First-principles data

Crystal  Symmetry  System  Functional  Remark  Result  experiment
Al5InAs5Sb  #8  -0.8% axial strain in the [010] direction  HSE  -  volume per atom 24.6 Å^3/atom  -
Mn6BSi2  #189  ferromagnetic order  r²SCAN  doubtful: two programs disagree under PBEsol  reflectivity R(λ = 589 nm) 53.39 %; extinction coefficient at 589 nm 3.128  -
Hg3ZnMg2O6  #12  -  GW (G0W0 from PBE)  -  computed VBM–CBM gap 2.63 eV  -
HfBaAs2O8  #12  -  HSE06+BSE  -  ground-state direct-exciton binding energy 1.441 eV; spectral position of the lowest-energy bright exciton 4.684 eV; refractive index at λ = 589 nm from the Bethe–Salpeter equation 1.812  -
AlBSb2  #160  -  GGA-PBEsol  -  C33 162.8 GPa; C44 31.45 GPa; Poisson's ratio (Voigt–Reuss–Hill average) 0.262; empirical-model Hv 5.814 GPa; polycrystalline longitudinal elastic wave velocity v_l 4.885 km s⁻¹; polycrystalline shear wave velocity 2.776 km s⁻¹  -
TaSiC2  #156  -  r²SCAN  -  formation energy from the elements -0.05 eV per atom  -
CuAuInSn2  P3m1  -  AM05  -  DOS within ~0.2 eV of E_F 0.412 states/eV per atom  -
AuSbAs  #198  -  r²SCAN+SOC  -  DOS within ~0.4 eV of E_F 0.391 states/eV per atom  -
Cs2CuSnTeSe3  Cm  -  GGA-PBEsol  -  formation energy from the elements -0.58 eV per atom  -
CoZrLiSi  #216  -  HSE  without LO-TO splitting  top zone-centre optical mode 488 1/cm  -
PtTaHf2Si4  #25  -  GGA-PBEsol  -  formation energy from the elements -0.47 eV per atom  -
Y3ScGa4  Im-3m  -  PET-OMAD-S (machine-learned potential)  -  polycrystalline longitudinal elastic wave velocity v_l 4.462 km s⁻¹; polycrystalline shear wave velocity 2.430 km s⁻¹; Debye characteristic temperature from elastic data 292.2 K  -
RhPt2CoFe6  #99  -  GGA-PBEsol  -  volume per atom 12.3 Å^3/atom  -
CrTi2CN2  #42  P = 12 GPa  r²SCAN  -  longest Ti bond length in the first coordination shell 2.149 Å; volume change -3.911 %  -
In3B3N4Sb2  #38  -  SG4  -  computed VBM–CBM gap 0.00 eV  -
In2Se  #224  -  HSE  -  computed direct band gap 0.295 eV  -
C2F3N  #36  P = 3 GPa  HSE06+D3  -  volume per atom 12.1 Å^3/atom  -
CuFeTa2  #123  -  r²SCAN  -  volume per atom 14.6 Å^3/atom  -
Zn3BeSe4  #121  -  DD-r²SCANH  -  computed VBM–CBM gap 3.40 eV  -
CrRuP  Pnma  at 7.5 GPa  WC  -  maximum local spin moment 2.551 μB  -
C16H24Cl2N2O4  #2  (001)-plane biaxial strain: +1%  HISS  -  computed VBM–CBM gap 2.96 eV  -
C20H46N2O2Zn2  #2  -  HSE06+D3  -  lattice parameter a 8.561 Å; unit-cell parameter b 8.761 Å; c 9.219 Å; crystallographic density D_x 1.348 g/cc; average nearest-neighbour interatomic distance 1.144 Å  -
Ga2In2S3Te  #6  -  LDA  doubtful: it relaxed to a cell whose proportions differ from the given one's by over 8%  formation energy from the elements -0.53 eV per atom  -
Ga4In3SbAs6  #160  (0001)-plane biaxial strain: +2%  GGA-PBEsol  -  volume per atom 26.7 Å^3/atom  -
MoNb5Si2  #115  with the lattice vectors of V5MoSi2  r²SCAN  -  DOS within ~0.2 eV of E_F 0.734 states/eV per atom  -
Mo8V  #139  -  r²SCAN  -  C33 485.9 GPa; C44 99.13 GPa; Poisson's ratio (Voigt–Reuss–Hill average) 0.300; polycrystalline longitudinal elastic wave velocity v_l 6.600 km s⁻¹; polycrystalline shear wave velocity 3.529 km s⁻¹; Debye characteristic temperature from elastic data 472.2 K  -
BiYK2S4  #10  -  HSE  -  volume per atom 26.6 Å^3/atom  -
HfS3  #11  -0.5% axial strain in the [010] direction  HSE06+D3  -  lattice parameter a 5.083 Å; unit-cell parameter b 3.560 Å; c 9.139 Å; crystallographic density D_x 5.555 g/cc; average nearest-neighbour interatomic distance 2.311 Å; smallest first-neighbour distance of hafnium 2.566 Å  HfS3 (monoclinic ZrSe3-type, P21/m): a = 5.114, b = 3.608, c = 8.974 Å (powder XRD, on the paper's own axes); unstrained HfS3 (P21/m): density = 5.7 g/cm³
PbCdK2  #63  -  PET-MAD-S 1.6 (machine-learned potential)  -  G_H 6.44 GPa; Young's modulus (Voigt–Reuss–Hill average) 16.22 GPa; Poisson's ratio (Voigt–Reuss–Hill average) 0.260; polycrystalline longitudinal elastic wave velocity v_l 2.180 km s⁻¹; polycrystalline shear wave velocity 1.242 km s⁻¹; Debye characteristic temperature from elastic data 120.6 K  -
Cu2ZnVS4  I-42m  on the lattice of Cu2ZnSnS4  r²SCAN  -  magnetic moment per atom 0.12 Bohr magnetons per atom  -
PtCo2Fe5  #160  -  PBEsol+DMFT  -  long-time d-shell moment in the paramagnet (maximum over sites) 2.417 μB; largest instantaneous d-shell magnetic moment 2.683 μB  -
TaZrSc2N4  #10  -  SCAN  -  DOS within ~0.2 eV of E_F 0.272 states/eV per atom  -